Simulation summary

HISS run on tetragonal Rb2ZnCl2Br2 (I4/mmm, No. 139) finished: calculated direct band gap = 4.942 eV, Hill shear modulus = 8.52 GPa, Hill-averaged Young's modulus = 22.14 GPa, single-crystal elastic constant C11 = 32.48 GPa, single-crystal elastic constant C12 = 10.68 GPa, single-crystal elastic constant C13 = 11.64 GPa
ωB97X run on Ni2GeO6 (C2/m), on the lattice of Pd2GeO6 finished: calculated direct band gap = 6.839 eV
DD-r²SCANH run on rhombohedral MgGa2GeO6 (R3, No. 146), on the lattice of MgGa2SnO6 finished: calculated direct band gap = 5.524 eV
r²SCANh run on orthorhombic Na2POF5 (Imm2, No. 44) finished: calculated direct band gap = 6.440 eV
Hartree-Fock run on rhombohedral ordered Cd0.25Zn0.75O (R-3m, No. 166) finished: calculated direct band gap = 10.82 eV [experimental value: Cd0.25Zn0.75O (alloy, P63mc): band gap 2.46 eV (film, near-band-edge luminescence)]
DFT-HSE06 run on orthorhombic MgZn2S2Te (Imm2, No. 44) finished: calculated direct band gap = 2.272 eV
PBE0 run on trigonal CaZn7O8 (P3m1, No. 156), +1.5% biaxial strain in the (10-10) plane finished: calculated direct band gap = 3.421 eV
DFT (LDA) run on trigonal MgZn5S6 (P3m1, No. 156) finished: calculated direct band gap = 2.443 eV
r²SCAN+D3(BJ)-ATM run on tetragonal Cs2TlTaSe4 (I-42m, No. 121) finished: calculated direct band gap = 2.796 eV
r²SCAN+rVV10 run on monoclinic SrGe2Cl6 (C2/m, No. 12) finished: calculated direct band gap = 3.311 eV
ωB97X run on tetragonal K2O (P42/mnm, No. 136) finished: calculated direct band gap = 6.237 eV
rev-vdW-DF2 run on monoclinic Pb2Sn2HgS5 (Cm, No. 8) finished: calculated direct band gap = 0.620 eV
LMBJ run on cubic ordered K0.5Na0.5TaO3 (Fm-3m, No. 225), -4.5% biaxial strain in the (001) plane, other dimensions held finished: calculated direct band gap = 4.158 eV
DFT-HSE06 run on In3Al2AsSb4 (R3m), -1% biaxial strain in the (0001) plane finished: calculated direct band gap = 0.340 eV
LAK run on La2AlGaO6 (R-3) finished: calculated direct band gap = 5.115 eV
DFT-PBEsol run on rhombohedral ordered Ga0.4Al0.6P0.6As0.4 (R3m, No. 160) finished: calculated direct band gap = 1.305 eV
DFT-HSE06 run on cubic Ag3VTe4 (P-43m, No. 215), +1% biaxial strain in the (110) plane finished: calculated direct band gap = 1.474 eV, E_strain = 0.584 meV/atom, average in-plane stress (tensile positive) = 0.276 GPa
HSE06+D3 run on trigonal Mg2Al2Te4Se (P-3m1, No. 164), +1% uniaxial strain along [1-100], other dimensions held finished: calculated direct band gap = 1.671 eV
CAM-B3LYP run on stannite-type Ag2ZnSnS4 finished: calculated direct band gap = 4.083 eV
mTASK run on monoclinic CdBiS2I (C2/m, No. 12) finished: calculated direct band gap = 2.684 eV
r²SCAN+rVV10 run on trigonal PdAg2F6 (P-31m, No. 162) finished: calculated direct band gap = 1.281 eV
DFT-r2SCAN run on cubic K2SrOsO6 (Fm-3m, No. 225) (remark: doubtful: two programs disagree under PBEsol) finished: calculated direct band gap = 1.289 eV
DFT-PBEsol run on trigonal ordered Rb3TeSe0.5S0.5 (P3, No. 143) finished: calculated direct band gap = 1.708 eV
r²SCANh run on zinc-blende BP (F-43m, No. 216), +1.5% shear strain between [110] and [001] finished: calculated direct band gap = 4.043 eV, E_strain = 1.665 meV/atom, shear stress = 3.053 GPa [experimental value: BP (F-43m): smallest direct gap 4.25 eV (film, photo- and electroreflectance)]
r²SCAN-L run on alpha-cristobalite SiO2, +3% uniaxial strain along [001], other dimensions held finished: calculated direct band gap = 5.954 eV [experimental value: unstrained SiO2 (P42/mnm): optical gap 8.75 eV (single crystal, 290 K, optical absorption threshold)]
DFT-HSE06 run on tetragonal SrTiO3 (I4/mcm), +3.6% shear strain between [110] and [001] finished: calculated direct band gap = 3.319 eV, E_strain = 5.796 meV/atom, shear stress = 4.422 GPa [experimental value: unstrained SrTiO3 (perovskite, I4/mcm): band gap 3.26 eV (single crystal, 3 K, optical absorption)]
MS-B86bl run on trigonal MgCd5S2Te4 (P3m1, No. 156), at 6 GPa finished: calculated direct band gap = 0.583 eV
DFT-HSE06 run on orthorhombic Na3PSe4 (Pmn21, No. 31), on the lattice of Ag3PSe4 finished: calculated direct band gap = 2.479 eV
DFT-HSE06 run on orthorhombic ordered Ga0.25In0.5Al0.25N (Cmmm, No. 65) finished: calculated direct band gap = 1.770 eV
DFT-HSE06 run on orthorhombic RbHS (Cmcm, No. 63) finished: calculated direct band gap = 4.194 eV
CAM-B3LYP run on Cd3Hg3Se2Te4 (Cm), +2.4% uniaxial strain along [010], other dimensions held finished: calculated direct band gap = 2.868 eV
HISS run on tetragonal AgCd2InO4 (I-42m, No. 121) finished: calculated direct band gap = 1.589 eV, directionally averaged hole effective mass (harmonic mean) = 1.092 mₑ